crystal & space group & system & method & remark & result & experiment \\
\hline
beta-diniobium nitride & - & point defect $\mathrm{B_{N}}$ (site 2 of 2), 16.7% B & DFT (PBE) & - & density of states within about 0.4 eV of the Fermi level 0.419 states/eV per atom & - \\
orthorhombic Nb$_2$CuAl & Pmmm & point defect $\mathrm{Zn_{Cu}}$, under +1% of biaxial strain in the (001) plane ({100} on the underlying tetragonal axes), 12.5% Zn & optB88-vdW & - & density of states within about 0.4 eV of the Fermi level 0.641 states/eV per atom & - \\
ReFeAs & P-62m & Ni substituting for Fe, 16.7% Ni & r2SCAN meta-GGA & - & density of states within about 0.4 eV of the Fermi level 0.632 states/eV per atom; spin polarisation near the Fermi level 0.96 %; net spin moment of the cell 4.176 μB; largest spin moment on one atom 1.625 μB & - \\
MoVS4 & Pmma & - & r2SCAN meta-GGA & doubtful & density of states within about 0.4 eV of the Fermi level 0.443 states/eV per atom & - \\
tungsten vanadium sulfide (WVS4) & P-6m2 & neutral Li at an interstitial site (Li_i), 24-site supercell & DFT-LDA & doubtful: the cells may differ in a second way, such as a distortion that only some of them made, so their differences needn't come from the stated change & density of states within about 0.4 eV of the Fermi level 0.341 states/eV per atom & - \\
trigonal SnPtSe$_4$ & P$\bar{3}$m1 & point defect $\mathrm{Fe_{Sn}}$, 1 in 4 & r2SCAN meta-GGA & doubtful & density of states within about 0.4 eV of the Fermi level 0.292 states/eV per atom & - \\
NbMoS2Se2 & P3m1 & neutral Se vacancy (next to 3 Mo), 24-atom cell & optB88-vdW & doubtful & density of states within about 0.4 eV of the Fermi level 0.512 states/eV per atom & - \\
ScTaSe2Te2 & P3m1 & Bi substituting for Te (next to 3 Ta), 25% Bi & PBE+rVV10L & - & density of states within about 0.4 eV of the Fermi level 0.522 states/eV per atom & - \\
rhombohedral TiNbRu$_4$Al$_2$ & R$\bar{3}$m & - & DFT (PBEsol) & doubtful & density of states within about 0.4 eV of the Fermi level 0.457 states/eV per atom & - \\
cubic ordered Zr$_{0.25}$Ti$_{0.75}$N & Pm$\bar{3}$m & point defect $\mathrm{Hf_{Zr}}$, 1 in 4 & DFT (PBEsol) & - & density of states within about 0.4 eV of the Fermi level 0.409 states/eV per atom & - \\
B2 AlCo & - & - & DFT (PBEsol) & doubtful & density of states within about 0.4 eV of the Fermi level 0.422 states/eV per atom & - \\
bcc iron & Im$\bar{3}$m & - & DFT-LDA & - & density of states within about 0.4 eV of the Fermi level 0.970 states/eV per atom; spin polarisation near the Fermi level 32.29 %; largest spin moment on one atom 2.050 μB & ordered moment = 2.2 μB (for Fe, neutron scattering) \\